crystal; space group; system; observed; method; remark; result
TaCo6Cu; P4/mmm; +1% uniaxial strain along [001]; -; DFT (PBEsol); -; "lattice constant a 3.566 Å; lattice constant c 7.137 Å; density 10.95 g/cm³; mean distance to the nearest neighbour 2.480 Å; shortest distance from Ta to its first shell of neighbours 2.521 Å; longest distance from Ta to its first shell of neighbours 2.579 Å"
CuLiSr₂P₂; Pmm2; -; -; r2SCAN meta-GGA; -; "lattice constant a 4.168 Å; lattice constant b 4.284 Å; lattice constant c 14.49 Å; density 3.948 g/cm³; mean distance to the nearest neighbour 2.655 Å"
AlGa₂P₃; Cm; P = 3 GPa; -; r2SCAN meta-GGA; -; "lattice constant a 14.18 Å; lattice constant b 3.808 Å; lattice constant c 9.105 Å; density 3.644 g/cm³; mean distance to the nearest neighbour 2.336 Å; shortest distance from P to its first shell of neighbours 2.333 Å"
IrLu₃O; R-3c; -; -; r2SCAN meta-GGA; -; "lattice constant a 6.465 Å; lattice constant c 15.49 Å; density 13.03 g/cm³; mean distance to the nearest neighbour 2.404 Å"
Cu₂BaSi; P6₃/mmc; -; -; r2SCAN meta-GGA; -; "lattice constant a 4.173 Å; lattice constant c 11.27 Å; density 5.717 g/cm³; mean distance to the nearest neighbour 2.606 Å"
Au4Ga3Bi3; P3m1; -1% biaxial strain in the (0001) plane; -; r2SCAN meta-GGA; -; "lattice constant a 4.409 Å; lattice constant c 13.86 Å; density 11.56 g/cm³; mean distance to the nearest neighbour 2.728 Å; shortest distance from Bi to its first shell of neighbours 2.855 Å; longest distance from Bi to its first shell of neighbours 3.025 Å"
Al₄FeSc₂Si₂; I4/mmm; -; -; r2SCAN meta-GGA; -; "lattice constant a 3.985 Å; lattice constant c 18.75 Å; density 3.455 g/cm³; mean distance to the nearest neighbour 2.539 Å"
Pt₂CoCr; P4/mmm; +4.5% (001) biaxial strain; unstrained Pt2CoCr (P4/mmm): a = 3.819, c = 3.746 Å (diffraction); DFT (PBEsol); doubtful; "lattice constant a 3.960 Å; lattice constant c 3.525 Å; density 15.05 g/cm³; mean distance to the nearest neighbour 2.651 Å; shortest distance from Pt to its first shell of neighbours 2.651 Å; longest distance from Pt to its first shell of neighbours 2.800 Å"
Ti2HfTaC2N2; C2/m; -; -; r2SCAN meta-GGA; -; "lattice constant a 10.30 Å; lattice constant b 3.115 Å; lattice constant c 10.80 Å; density 9.874 g/cm³; mean distance to the nearest neighbour 2.171 Å; β of the conventional cell 100.1 °"
PbBa₂Te₃; P-3m1; +1% (0001) biaxial strain; -; HSE06 hybrid DFT; -; "lattice constant a 4.909 Å; lattice constant c 11.77 Å; density 5.847 g/cm³; mean distance to the nearest neighbour 3.422 Å; shortest distance from Te to its first shell of neighbours 3.344 Å; longest distance from Te to its first shell of neighbours 3.503 Å"
Sc6IrCo5; Cmmm; +3% uniaxial strain along [001]; -; DFT (PBEsol); -; "lattice constant a 4.340 Å; lattice constant b 13.00 Å; lattice constant c 6.371 Å; density 6.989 g/cm³; mean distance to the nearest neighbour 2.671 Å; shortest distance from Sc to its first shell of neighbours 2.665 Å"
Ti6VAl5; P2/m; -; -; r2SCAN meta-GGA; -; "lattice constant a 4.759 Å; lattice constant b 5.816 Å; lattice constant c 6.926 Å; density 4.111 g/cm³; mean distance to the nearest neighbour 2.752 Å; β of the conventional cell 94.64 °"